| crystal | space group | functional | result | experimental value |
|---|---|---|---|---|
| Cu3Ag3Sn4Si6P12 | R3m | DFT-HSE06 | calculated direct band gap 0.56 eV; crystal density 4.73 g/cm3; signed distance to the hull of all other phases (positive above) 33 meV per atom | - |
| FeRuP8 | C2 | DFT-HSE06 | calculated direct band gap 2.05 eV | - |
| ScOF (scandium oxide fluoride) | Pca21 | DFT-HSE06 | calculated direct band gap 6.45 eV | - |
| BiCdO2I | Pnma | HSE06+D3 | calculated direct band gap 2.97 eV; crystal density 7.10 g/cm3; signed distance to the hull of all other phases (positive above) 33 meV per atom | BiCdO2I (alloy, I4/mmm): band gap = 2.52 eV (nanostructure, optical absorption edge) |
| NaLiHgGeSe4 | I-4 | DFT-HSE06 | calculated direct band gap 2.31 eV; calculated band gap in the presence of spin-orbit coupling 2.24 eV | - |
| Ir-Zn-Ga compound IrZnGa2 | P42nm | DFT-HSE06 | calculated direct band gap 1.18 eV | - |
| BaGe2O5 (barium digermanate) | Cmce | DFT-HSE06 | calculated direct band gap 3.96 eV; crystal density 6.12 g/cm3; signed distance to the hull of all other phases (positive above) 59 meV per atom | - |
| Mg3Al2Sb4 (magnesium aluminum antimonide) | C2/c | DFT-HSE06 | calculated direct band gap 1.14 eV; crystal density 4.07 g/cm3 | - |